Calculated properties

Task: estimate the r2SCAN result for Li$_2$ZnGa$_2$ (space group R$\bar{3}$m).
Answer: volume 15.0 Å^3/atom

Q: What does r2SCAN give for YbAl$_2$Ge$_2$ (space group P$\bar{3}$m1)?
A: The volume is 20.8 Å^3/atom.
When it is measured, the volume is 21.34 Å³/atom (293 K, diffraction).